DFT results

Calculations on Ga2AlN3 [P3m1, trigonal] (ε_biax = +1% in the (11-20) plane) with HSE06@PBE yield a calculated direct gap Eg,dir of 3.574 eV. When Ga2AlN3 (alloy, P63mc) is measured, the band gap is 4.09 eV (film, photoluminescence peak).
With MACE-MPA-0+D3(BJ) (machine-learned potential), we obtain for WMoS2Te2 [P-6m2] (at 2 GPa) a minimum optical phonon frequency ω_min at the Γ point (imaginary modes negative) of 20.49 cm^-1.
With PBE+D3(BJ), we obtain for LiAgAu2Cl8 [P-1, triclinic] (remark: doubtful) an average nearest-neighbor distance of 2.373 Å.
With r2SCAN, we obtain for CoPd3Ni2Si3 [I-4m2] an average DOS within approximately ±0.2 eV of the Fermi level of 0.629 states/eV per atom.
With PET-OMat-S (machine-learned potential), we obtain for SrAl2TaO6 [P4/mmm, tetragonal] (2 GPa) a volume of 10.1 A^3/atom.
With PET-OMat-S (machine-learned potential), we obtain for TiHf2NbSi4 [Pmmm, orthorhombic] a volume of 16.6 A^3/atom.
Calculations on CsCl-type ZrPd with PET-OMat-S (machine-learned potential) yield a volume of 18.8 A^3/atom.
With LAK, we obtain for SrAl2HfO6 [P4/mmm] a calculated band gap of 2.70 eV.
Calculations on ScGaAl2N4 [P-42m, tetragonal] with PBE yield a minimum optical phonon frequency ω_min at the Γ point (imaginary modes negative) of 205.3 cm^-1.
Calculations on HfWTi2O8 [Imm2, orthorhombic] (uniaxial strain ∥ [010]: -2.4%) with WC yield a maximum local spin moment of 0.953 μB.
With r2SCAN, we obtain for MoWO5 [Amm2, orthorhombic] an average DOS within approximately ±0.2 eV of the Fermi level of 0.298 states/eV per atom.
With PBE+U, we obtain for Rb2FeZnF6 [R3m, rhombohedral] a maximum local spin moment of 3.780 μB.
Calculations on Pb4ZnS2Te3 [Cm, monoclinic] with PET-OMat-S (machine-learned potential) yield a volume of 32.8 A^3/atom.
Calculations on rock-salt CaTe [Fm-3m, cubic] with r2SCAN yield a volume of 32.6 A^3/atom. Experimentally, it has a volume of 31.93 Å³/atom (diffraction).
Calculations on YTaO4 [I-4m2, tetragonal] with PBE yield a ΔHf of -3.23 eV per atom. As measured, YTaO4 (M' monoclinic, P2/c) has a formation enthalpy of -2067 kJ/mol (powder, 298 K, oxide melt solution calorimetry with literature oxide enthalpies).
With r2SCAN, we obtain for Sr2AlBiO6 [Fm-3m, cubic] (9 GPa) a volume of 11.9 A^3/atom.